Simulation summary

- Pb3ZrTi2O9 (P4mm): SevenNet-0 (machine-learned potential) GH 31.96 GPa, VRH Young's modulus 81.23 GPa, elastic stiffness c11 179.9 GPa, elastic stiffness c12 78.28 GPa, elastic stiffness c13 53.63 GPa, elastic stiffness c33 37.34 GPa
- wurtzite indium arsenide: GGA-PBE V/N 30 Å³ per atom; vs experiment: InAs (F-43m): volume = 27.79 Å³/atom (diffraction)
- tetragonal diindium pentatelluride (I4/m, No. 87): GGA-PBE (remark: doubtful) electron effective mass m* 0.33 mₑ
- Li2Co3TaO8 (R-3m): TPSS electron effective mass m* 1.15 mₑ